[PBE+U] Co2Na7O6 [C2/c, #15]: atomic volume = 14.7 A^3/atom; vs lab value: volume 14.47 Å³/atom (diffraction)
[BEEF-vdW] barium magnesium tantalum oxide [P-3m1, #164]: atomic volume = 14.1 A^3/atom; vs lab value: volume 13.65 Å³/atom (diffraction)
[B3LYP] gahnite (zinc aluminate) (remark: the highest polar mode's): ω_TO(Γ) = 639 cm⁻¹
[LDA] K2Hg(CN)4 [Fd-3m]: bulk elastic modulus = 21 GPa
[r2SCAN] Pb7O4(BO3)Br3 [C2/c]: unit-cell parameter a = 16.476 Å, lattice parameter b = 8.943 Å, lattice parameter c = 21.545 Å, beta = 98.27 °
[vdW-DF-cx] mullite-type BiMn2O5: ΔH_f = -1.71 eV atom⁻¹
[r2SCAN+D4] antifluorite dipotassium selenide: unit-cell parameter a = 7.657 Å; vs lab value: a = 7.68 Å (fluorite, X-ray diffraction)
[PBEsol] blue vitriol (CuSO4·5H2O): ΔH_f = -1.13 eV atom⁻¹; vs lab value: formation enthalpy -2279.6 kJ/mol for CuSO4(H2O)5, or -1.1251 eV/atom (chalcanthite, 298.15 K)
[r2SCAN] Li4GeS4 [Pnma]: E_coh = 3.65 eV atom⁻¹
[PBEsol+U, on the crystal relaxed again in that] orthoferrite YFO (remark: the highest of several in any direction): long-wavelength LO phonon frequency ω_LO = 635 cm⁻¹
[r2SCAN-L] Cs2Sb [Pnma, #62]: atomic volume = 49.5 A^3/atom; vs lab value: volume 46.27 Å³/atom (diffraction)
[G₀W₀@r2SCAN] KSbSe2 [P-1, #2], lattice parameters and atomic positions from r2SCAN+rVV10: computed minimum direct energy gap = 2.51 eV